## Ga₂BaB₂S₇ (R32)
HSE results
volume: 28.2 A^3/atom

## GaAgP₂Se₆ (P-31c)
CHGNet 0.3.0+D3(BJ) (machine-learned potential) results
volume: 21.7 A^3/atom
experiment: volume 23.44 Å³/atom (diffraction)

## BiSc (Pm-3m)
MACE-MPA-0 (machine-learned potential) results
volume: 25.8 A^3/atom

## HgPb₂SSe₂ (Cmc2₁)
SevenNet-l3i5 (machine-learned potential) results
volume: 29.0 A^3/atom

## Ga₂AlAg₃S₆ (P31c), +0.8% uniaxial deformation along [11-20]
r²SCAN results
volume: 18.7 A^3/atom

## InAu₂Ag₆ (Immm)
r²SCAN results
volume: 17.8 A^3/atom

## ordered SrTe₀.₇₅S₀.₂₅ (Pm-3m), -1% uniaxial deformation along [001]
LDA results
volume: 32.5 A^3/atom

## ZnMg₅S₄Te₂ (P3m1)
GGA-PBEsol results
volume: 25.2 A^3/atom

## CaSbAsO6 (P312)
GGA-PBEsol results
volume: 12.5 A^3/atom

## ScNa₃Cl₆ (R-3)
GGA-PBEsol results
volume: 24.5 A^3/atom

## SiO₂ (P1)
SevenNet-0 (machine-learned potential) results
volume: 17.5 A^3/atom
experiment: volume 14.74 Å³/atom (diffraction)

## fcc Rh, +1.2% uniaxial deformation along [111]
LDA results
volume: 13.3 A^3/atom
experiment: unstrained Rh (Fm-3m): volume 13.75 Å³/atom (diffraction)

## In₆CuSb₂ (P-62m), P-62m chemical order, 50% hetero-pairs
r²SCAN results
volume: 25.5 A^3/atom

## ordered Zr₀.₇₅Ti₀.₂₅Se₀.₅Te₁.₅ (P2/m)
r2SCAN+D3(BJ) results
volume: 28.8 A^3/atom

## MnPt₃Fe₄ (Pmmm)
GGA-PBEsol results
volume: 13.1 A^3/atom

## TaCo6Cu (P4/mmm), +3% uniaxial strain along [001]
EAM (force field) results
volume: 12.0 A^3/atom